Simulation summary

Ni2MnSi in Fm-3m, cubic, neutral V_Si center, 32-atom supercell, elemental reference states / DFT (PBEsol) / defect formation enthalpy ΔH_f 3.03 eV
(100)-oriented ferroelectric orthorhombic hafnium(IV) oxide surface, 7.9 Å thin film / HSE06@PBE / theoretical minimum direct band gap 5.900 eV; vs measured: bulk HfO2 (monoclinic, P21/c): smallest direct gap = 5.61 eV (powder, 300 K, diffuse reflectance)
Ru4CoNiAl6 in Cmmm, orthorhombic / SevenNet-0 (machine-learned potential) / volume 13.1 Å³/atom
CuBiSCl2 in Cmcm, orthorhombic, I_S center, substituted fraction x = 1/6 / PBE+D3(BJ) / lattice parameter a 4.218 angstrom / unit-cell edge length b 12.35 angstrom / c lattice constant 8.507 angstrom / average bond length at the dopant site (2 nearest neighbors) 2.789 angstrom / relative variation of the volume per atom 4.545 %
In4Sn3Pb in I-42m, tetragonal, Al_Pb center, substituted fraction x = 1/4 / PET-OMAD-S (machine-learned potential) / substitution energy E_sub 0.33 eV
Au2Mg in I4/mmm, tetragonal, Zn_Mg center, x_Zn = 20% / LAK / mean density of states in a window of roughly ±0.4 eV centred on E_F 0.267 states/eV per atom
(110)-oriented zincblende aluminium nitride surface, 15.5 Å thin film / DFT (PBE) / electron affinity (EA) 2.78 eV; vs measured: AlN (wurtzite, P63mc): electron affinity = 1.9 eV (298 K)
sodium lithium carbonate in C2/m, monoclinic / r2SCAN meta-GGA / ΔE_f -1.88 eV atom⁻¹
(11-20)-oriented ordered InP0.5As0.5 surface in P3m1, trigonal, 4.2 Å thin film / HSE06@PBE / electron affinity (EA) 3.33 eV
TiNbSi2 in Immm / DFT (PBE) / lowest ω_opt(Γ) (< 0 if imaginary) 71.77 cm-1
(100)-oriented ordered Zr0.5Ti0.5Si surface in Pmn2_1, orthorhombic, 7.4 Å thin film / r2SCAN meta-GGA (remark: doubtful: it includes the strain energy of another functional's geometry) / surface formation energy 1.91 J/m^2
ThCo2As2, (100) film, about 8 Å thick (on the ordered crystal's own axes), with Ru for the outermost Co / DFT (PBEsol) / mean density of states in a window of roughly ±0.2 eV centred on E_F 0.640 states/eV per atom / spin polarization near E_F 12.99 % / highest spin moment of any atom 0.283 μ_B
InAl4Sb5 in P1, neutral Sb vacancy (site 3 of 5), 30-atom cell / HSE06 hybrid DFT (remark: doubtful: the step to a band edge, which was taken from another method's bands, may not hold here) / theoretical energy of the lowest unoccupied state relative to the highest occupied state 0.000 eV
Ta4Nb4C5P3 in Cm, monoclinic / DFT (PBE) / density ρ 9.666 g/cm³ / average nearest-neighbor distance ⟨d_NN⟩ 2.302 angstrom / lattice parameter a 12.67 angstrom / unit-cell edge length b 6.183 angstrom / c lattice constant 6.308 angstrom / ∠(a, c) of the conventional cell 119.7 degrees
NaAgRe2O8 in I-4, tetragonal / HSE06@PBE / theoretical bandgap 4.08 eV
ordered Mg0.5Zn0.5O in P-4m2, tetragonal, In_Zn center, substituted fraction x = 1/8 / SevenNet-0+D3(BJ) (machine-learned potential) / substitution energy E_sub 0.74 eV